DFT results

Task: estimate the HSEsol result for Mo8WRb8Sb6TeO48 (C2, no. 5).
Answer: max. atomic moment 0.38 μB and Js 0.02 T

Task: estimate the r2SCAN result for Ru2LaSiC (Cmcm, no. 63).
Answer: shear modulus 73 GPa and Young's modulus (Y) 192 GPa

Task: estimate the r2SCAN result for quaternary Heusler MnCoNiSn (F-43m).
Answer: density 8.79 g/cc, E_hull (compound itself excluded from the hull) -25 meV atom⁻¹, E_coh per atom 4.18 eV/atom and D(EF) 0.22 per eV per atom

Q: What does r²SCANh give for Mo8PdBa23O48 (P4/m, no. 83)?
A: The magnetic moment per atom is 0.0 μ_B/atom.

Q: What does r²SCAN+rVV10 give for ZnNa2H2Te (Pnma, no. 62)?
A: The cell volume per atom is 20 Å³/atom.

Q: What does r2SCAN give for CuNi3Si8 (Pm-3m, no. 221)?
A: The cell volume per atom is 13 Å³/atom.

Task: estimate the r2SCAN result for BaW4N6 (Pmm2).
Answer: magnetic moment per atom 0.0 μ_B/atom

Task: estimate the r2SCAN result for a (10-2) slab of Ta15C13 (C2/m, no. 12).
Answer: work function Φ 3.6 eV

Q: What does r²SCAN+rVV10 give for Bi15Te22 (Cm)?
A: The E_f is -0.2 eV/atom.

Q: What does r2SCAN give for SrRbBO3 (P213, no. 198)?
A: The E_f is -2.7 eV/atom.

Task: estimate the r2SCAN result for a neutral O vacancy in TiMnBa2O6 (R3m, no. 160).
Answer: net moment change per monovacancy (ΔM_vac) 0.00 μB

Q: What does r2SCAN give for W8TaGaSe3S15 (P-3m1, no. 164)?
A: The E_f is -0.8 eV/atom.

Task: estimate the r2SCAN result for ordered Fe3Sb1.5As0.5 (P63/m, no. 176).
Answer: shear modulus 17 GPa and Young's modulus (Y) 47 GPa

Task: estimate the r2SCAN result for a (100) slab of N3H12MgZn4In2F15 (C2, no. 5).
Answer: surface energy per unit area 0.4 J m-2

Task: estimate the r2SCAN result for InZr3C (Pm-3m, no. 221).
Answer: density 6.98 g/cc, E_coh per atom 6.06 eV/atom and D(EF) 0.453 per eV per atom

Task: estimate the r²SCAN+U result for VAl3O6 (R3, no. 146).
Answer: shear modulus 124 GPa and Young's modulus (Y) 319 GPa

Task: estimate the r2SCAN result for the (0001) surface of Ca2AuO2Cl (R-3m).
Answer: surface energy per unit area 0.6 J m-2

Task: estimate the r2SCAN result for Ni9Co2 (Cmcm, no. 63).
Answer: cell volume per atom 11 Å³/atom

Q: What does r2SCAN give for MnN (P63/mmc)?
A: The max. atomic moment is 3.24 μB, the Js is 0.00 T, the absolute spin polarisation at the Fermi level is 0.00 % and the ferromagnetic stabilization energy relative to the lowest competing magnetic order is -121 meV per magnetic atom.
Experimentally, MnN (theta-MnN, tetragonally distorted NaCl type, I4/mmm) has an ordered moment of 3.3 μB (for Mn, 300 K, neutron powder diffraction).

Task: estimate the r2SCAN result for Ru7Ta6 (P-1, no. 2).
Answer: magnetic moment per atom 0.0 μ_B/atom

Q: What does HSE06 give for Cs2TlAlF6 (Fm-3m)?
A: The theoretical smallest direct gap is 6.99 eV.

Task: estimate the r2SCAN result for the (010) surface of Zn(SH)2 (Fdd2).
Answer: ionization energy 6.8 eV

Q: What does HSE06 give for NaBa5GeBiO2 (Pnnm, no. 58)?
A: The E_f is -1.5 eV/atom.

Task: estimate the PBEsol result for β-Nb2N.
Answer: density 8.38 g/cc, E_hull (compound itself excluded from the hull) -151 meV atom⁻¹ and D(EF) 0.38 per eV per atom
In the lab, Nb2N (hexagonal, P63/mmc) shows a density of 8.31 g/cm³ (theoretical (X-ray) density).